Compound, Space group, Case, Functional, Remark, Result, lab value
HfTaSi2O7, C2, -, DFT (PBEsol), without LO-TO splitting, highest Γ-point phonon frequency 1144 cm^-1, -
La2In3AgS8, Imm2, -, hybrid DFT (HSE06), -, average electron effective mass 0.17 m_e, -
Ti2FeIr2CuGa2, P-4m2, -, HISS, -, volume per atom 13.4 A^3/atom, -
InGaAlPAs2, Cm, -, HSEsol, doubtful: it includes the strain energy of another functional's geometry, energy relative to the composition-weighted average of Ga2AlPAs2 and In2AlPAs2 in their Cm forms 2.223 meV/atom, -
NiAuIn, Imma, +1% uniaxial strain along [010], hybrid DFT (HSE06), -, "electronic DOS in a window of about ±0.2 eV centered on the Fermi energy 0.327 states/eV per atom; total energy per atom referenced to zero strain 0.399 meV/atom; σ (uniaxial, tension positive) 0.735 GPa", -
In6Al2P5As3, Cm, -, DFT (r2SCAN), -, formation energy per atom -0.45 eV per atom, -
CrSn2, I4/mmm, -, optB88-vdW, -, volume per atom 19.2 A^3/atom, CrSn2 (Fddd): volume 19.60 Å³/atom (diffraction)
ScYN2, Pmm2, -, hybrid DFT (HSE06), -, computed bandgap energy 0.94 eV, -
ordered Rb0.5K1.5Se, P-4m2, -, optPBE-vdW, -, formation energy per atom -1.17 eV per atom, -
1T-TiSe2, P-3m1, +3.6% uniaxial strain along [11-20], rVV10, -, lowest optical phonon frequency at Γ (imaginary shown as negative) 106.2 cm^-1, -
GdSH, P63/mmc, -, PET-OMat-S (machine-learned potential), without LO-TO splitting, highest Γ-point phonon frequency 1099 cm^-1, -
KNaMg2As2, P4mm, -, DFT (LDA), -, formation energy per atom -0.68 eV per atom, -
RhCo2Al4, R-3m, -, r²SCAN+SOC, -, electronic DOS in a window of about ±0.2 eV centered on the Fermi energy 0.602 states/eV per atom, -
ZrGe2O6, P-31m, -, RPA@r²SCAN, -, formation energy per atom -2.46 eV per atom, -
Hf2RhAu3, P4mm, +1% uniaxial strain along [110], DFT (PBEsol), -, volume per atom 17.5 A^3/atom, -
lanthanum oxysulphide, Pnnm, -, DFT (LDA), -, formation energy per atom -3.28 eV per atom, "La2O2S (P-3m1): formation enthalpy -1724 kJ/mol (powder, average of compiled experimental values)"
ScRuNiGa, F-43m, -, hybrid DFT (HSE06), -, bulk elastic modulus 167 GPa, -
In4AlP5, I-4, -, AK13, -, m_h* (harmonic average over directions) 0.317 m_e, -
KNa2ZnH5, Immm, -, DFT (PBEsol), -, static ε_r 14.2, -
Mg3La, Fm-3m, -, DFT (PBEsol), -, electrical resistivity at 300 K 20.5 μΩ·cm, -
AgBiF4, I4_1/amd, -, DFT (PBEsol), -, static ε_r 24.7, -
Rh3PtAl4, Pmmm, at 3 GPa, DFT (r2SCAN), without LO-TO splitting, highest Γ-point phonon frequency 345 cm^-1, -
wurtzite zinc monoxide, -, +1.5% shear strain between [1-100] and [11-20], hybrid DFT (HSE06), -, computed smallest valence-to-conduction band gap at the same k-point 2.490 eV; total energy per atom referenced to zero strain 0.384 meV/atom; τ 0.687 GPa, unstrained ZnO (P63mc): band gap 3.2 eV (300 K)
MgLaZn2Cd, I-4m2, -, PET-OMat-S (machine-learned potential), without LO-TO splitting, highest Γ-point phonon frequency 220 cm^-1, -